Within HSE06, SrZrO3 (strontium zirconium oxide) (Amm2, No. 38) is found to have a calculated Eg^dir of 5.367 eV.
Within GW (G0W0@PBEsol), MgZnO2 (magnesium zinc oxide) (Pmc2_1, No. 26) (+3% strain applied along the [100] axis) is found to have a calculated Eg^dir of 3.837 eV. As measured, MgZnO2 (alloy, P63mc) has a band gap of 4.5 eV (film).
Br1 Ca2 Cl5 Cs2 (Cmmm, No. 65) was studied in rev-vdW-DF2, where its calculated Eg^dir equals 4.963 eV.
Within GW (G0W0@PBEsol), Hf1 O8 Si1 Zr2 (Pmm2, No. 25) is found to have a calculated Eg^dir of 2.905 eV.
Within LDA (VWN), alpha-SnSe is found to have a calculated Eg^dir of 0.654 eV. In the lab, it shows a smallest direct gap of 1.07 eV (orthorhombic (GeS-type, Pnma), single crystal, 20 K, photoreflectance).
Within HSE06@PBE, SrAl2SnO6 (strontium aluminum tin oxide) (R32, No. 155) is found to have a calculated Eg^dir of 2.093 eV.
Sc3AlO6 (R3) was studied in LDA, where its calculated Eg^dir equals 4.364 eV.
monoclinic Li2CO3 (+0.8% biaxial strain parallel to (001)) was studied in HSE06@PBE, where its calculated Eg^dir equals 7.294 eV. When unstrained Li2CO3 (C2/c) is measured, the optical gap is 7.5 eV (roughly, between 7.1 and 7.6 eV by the onset's assumed shape, at 295 K, by reflection electron energy loss spectroscopy).
In6Se7 (P21/m) was studied in r2SCAN, where its calculated Eg^dir equals 0.179 eV. In experiments on it, the smallest direct gap is 0.81 eV (20 K, microthermoreflectance).
Within PBEsol, Sn2PF (Pmn21) is found to have a calculated Eg^dir of 0.891 eV.
c-ZrO2 was studied in GW (G0W0@LDA), where its calculated Eg^dir equals 5.222 eV. In experiments on ZrO2 (monoclinic, P21/c), the smallest direct gap is 5.3 eV (electron energy loss spectroscopy).
Ga1 S1 Se1 Tl1 (P-6m2, No. 187) was studied in r2SCAN, where its calculated Eg^dir equals 0.242 eV.